Task: estimate the DFT (LDA) result for a sheet of Bi4SSeTe4 (C2/m) (2 layers).
Answer: calculated smallest direct gap 0.603 eV

Q: What does DFT-HSE06 give for CuGaSSe (Cc)?
A: The calculated smallest direct gap is 1.768 eV.
Experimentally, CuGaSSe (I-42d) has a band gap of 2.08 eV (experimental value quoted from Samanta).

Q: What does HSE06@PBE give for the (11-20) surface of InAlPAs (P3m1) (6.2 Å film)?
A: The calculated smallest direct gap is 1.884 eV.

Q: What does HSE06@PBE give for magnesium silicon nitride(11-20) surface (P3m1) (7.7 Å thick layer)?
A: The calculated smallest direct gap is 3.036 eV.
Measurements on MgSiN2 (Pna21) find a smallest direct gap of 6.35 eV (film, optical transmittance).

Q: What does rev-vdW-DF2 give for SnGeTe2(010) surface (Cm) (6.5 Å thick layer)?
A: The calculated smallest direct gap is 0.492 eV.

Task: estimate the DFT-PBEsol result for SrBi2O6 (P-31m).
Answer: calculated smallest direct gap 1.596 eV

Task: estimate the HSE06@PBE result for gamma-gallium selenide.
Answer: calculated smallest direct gap 1.372 eV
Measurements on it find a band gap of 2.01 eV (295 K, photoluminescence peak).

Task: estimate the HSE06@PBE result for SnGeSeTe(110) surface (P4mm) (11.8 Å thick layer).
Answer: calculated smallest direct gap 0.884 eV

Task: estimate the optB88-vdW result for a (10-11) surface slab of lithium niobate (ca. 9 Å thick).
Answer: calculated smallest direct gap 3.656 eV

Q: What does PBE+D3(BJ) give for RbKCl2(11-20) surface (R-3m) (9.0 Å thick layer)?
A: The calculated smallest direct gap is 4.353 eV.

Task: estimate the DFT-PBEsol result for a 2D sheet of Ge2SSe (Pmc21) (N = 2 layers).
Answer: calculated smallest direct gap 1.220 eV
Experimentally, bulk Ge2SSe (alloy, Pnma) has a smallest direct gap of 1.38 eV (polarised absorption and photoreflectance).

Task: estimate the PBE+D3 result for CdHgSSe(11-20) surface (R3m) (6.5 Å thick layer).
Answer: calculated smallest direct gap 1.456 eV

Task: estimate the PBE+D3(BJ) result for NaLiCl2 (R-3m).
Answer: calculated smallest direct gap 5.582 eV

Task: estimate the HSE06@PBE result for CaGaGeH(11-20) surface (P3m1) (4.2 Å thick layer).
Answer: calculated smallest direct gap 1.702 eV

Q: What does revTPSS give for rutile magnesium fluoride (P42/mnm)?
A: The calculated smallest direct gap is 7.019 eV.
Experiment gives it an optical gap of 11.8 eV (single crystal, approximate one-photon absorption edge).

Q: What does DFT (LDA) give for a sheet of In2SeS (P-3m1) (1 layer)?
A: The calculated smallest direct gap is 1.618 eV.